Calculated properties

tetragonal AgLaOSe (P4/nmm, no. 129) / HSE06 / calculated largest Eg near the Fermi energy: 2.181 eV / calculated electronic gap between occupied and empty levels: 2.181 eV
triclinic ordered Mg0.5Hg0.5Se (P1, no. 1), Au incorporated on the Hg sublattice (site 2 of 2), 12.5% Au doping / r2SCAN (remark: doubtful) / calculated largest Eg near the Fermi energy: 0.818 eV
orthorhombic CuK2Br3 (Pnma, no. 62), neutral K monovacancy (7-fold site), supercell of 48 atoms / r2SCANh / calculated largest Eg near the Fermi energy: 3.033 eV / total magnetic moment per cell: 1 μ_B / maximum local spin moment: 0.133 μ_B
monoclinic AlCuSTe (Cc, no. 9), Sb incorporated on the Te sublattice, 1 out of 8 / HSE06 / calculated largest Eg near the Fermi energy: 1.507 eV / calculated electronic gap between occupied and empty levels: 0.779 eV / total magnetic moment per cell: 1 μ_B / maximum local spin moment: 0.236 μ_B
AlAs, Bi incorporated on the As sublattice, 6.25% Bi doping / revPBE0 / calculated largest Eg near the Fermi energy: 2.485 eV / calculated electronic gap between occupied and empty levels: 2.485 eV; vs lab value: undoped AlAs (F-43m): band gap 2.16 eV (298 K)
tetragonal Na2H4AlO4Cl (P4/nmm, no. 129) / GW (G₀W₀@r2SCAN) / calculated largest Eg near the Fermi energy: 7.761 eV / calculated electronic gap between occupied and empty levels: 7.761 eV
In7P4As3 (P1) / DD-RSH-CAM / calculated largest Eg near the Fermi energy: 0.856 eV / calculated electronic gap between occupied and empty levels: 0.856 eV
BiSAt (P21/m), Br substituting for At, 1 in 8 / mBEEF / calculated largest Eg near the Fermi energy: 1.586 eV / calculated electronic gap between occupied and empty levels: 1.586 eV
monoclinic WHg2O4 (C2/c, no. 15), neutral Hg monovacancy, supercell of 28 atoms / HSE06 / calculated largest Eg near the Fermi energy: 2.232 eV / calculated electronic gap between occupied and empty levels: 2.232 eV
rhombohedral RhTe6Br3 (R-3c, no. 167), S incorporated on the Br sublattice, 1 out of 12 / HSE06+D3(BJ) / calculated largest Eg near the Fermi energy: 1.342 eV / calculated electronic gap between occupied and empty levels: 0.062 eV / total magnetic moment per cell: 1 μ_B / maximum local spin moment: 0.188 μ_B
Cu3Nb2O8 (P-1), In substituting for Cu (site 1 of 2), 1 in 6 / r2SCAN+rVV10 (remark: not the ground state) / calculated largest Eg near the Fermi energy: 1.063 eV / calculated electronic gap between occupied and empty levels: 0.000 eV; vs lab value: Cu3Nb2O8 (P-1): band gap 2.5 eV (film, 145 nm, 295 K, UV-vis absorption edge)
chalcopyrite AlAgTe2, Cr incorporated on the Al sublattice, 1 out of 10 / HSE06 / calculated largest Eg near the Fermi energy: 1.211 eV / total magnetic moment per cell: 3 μ_B / maximum local spin moment: 3.623 μ_B; vs lab value: undoped AlAgTe2 (chalcopyrite, I-42d): band gap 2.35 eV
cubic AlGa6InN8 (F-43m, no. 216) / r2SCAN / calculated largest Eg near the Fermi energy: 1.860 eV / calculated electronic gap between occupied and empty levels: 1.860 eV
tetragonal GaIn5P4As2 (P-4m2, no. 115) / HSE06 / calculated largest Eg near the Fermi energy: 1.044 eV / calculated electronic gap between occupied and empty levels: 1.044 eV
orthorhombic Ta2ZnSO5 (Amm2, no. 38), near configuration / DD-r2SCANH / calculated largest Eg near the Fermi energy: 2.779 eV / calculated electronic gap between occupied and empty levels: 2.779 eV
Pb7SnSe8 (P-1) / vdW-DF2 / calculated largest Eg near the Fermi energy: 0.297 eV / calculated electronic gap between occupied and empty levels: 0.297 eV
In3Ga5Se6S2 (P3m1), neutral S-on-Se antisite (site 1 of 6), 48-atom cell / B1WC / calculated largest Eg near the Fermi energy: 1.310 eV / calculated electronic gap between occupied and empty levels: 1.310 eV
orthorhombic InS (Pnnm, no. 58), Bi incorporated on the In sublattice, 6.25% Bi doping / HSE06 / calculated largest Eg near the Fermi energy: 0.632 eV / calculated electronic gap between occupied and empty levels: 0.632 eV; vs lab value: undoped InS (Pnnm): band gap 1.9 eV (single crystal, 300 K, optical measurements)
orthorhombic CoAsO4 (Imma, no. 74), Sn incorporated on the As sublattice, 1 out of 4 / PBEsol (remark: doubtful: it relaxed to a cell whose proportions differ from the given one's by over 8%) / calculated largest Eg near the Fermi energy: 0.976 eV / calculated electronic gap between occupied and empty levels: 0.000 eV
ordered GaTe0.5S0.5, two-dimensional crystal / HSE06 / calculated largest Eg near the Fermi energy: 1.756 eV / calculated electronic gap between occupied and empty levels: 1.756 eV
trigonal Sr3Fe3Si2NbO14 (P321, no. 150), Al incorporated on the Si sublattice, 1 out of 6 / r2SCAN+rVV10 (remark: not the ground state) / calculated largest Eg near the Fermi energy: 1.639 eV / calculated electronic gap between occupied and empty levels: 0.000 eV
Al3BP3As (Pmm2) / HSE06 / calculated largest Eg near the Fermi energy: 1.421 eV / calculated electronic gap between occupied and empty levels: 1.421 eV
orthorhombic CrMg2SrN4 (Pmn2_1, no. 31) / DSH / calculated largest Eg near the Fermi energy: 3.697 eV / calculated electronic gap between occupied and empty levels: 3.697 eV
orthorhombic CdLi2GeO4 (Pmn2_1, no. 31), Bi incorporated on the Ge sublattice, 1 out of 4 / revPBE0 (remark: doubtful) / calculated largest Eg near the Fermi energy: 1.887 eV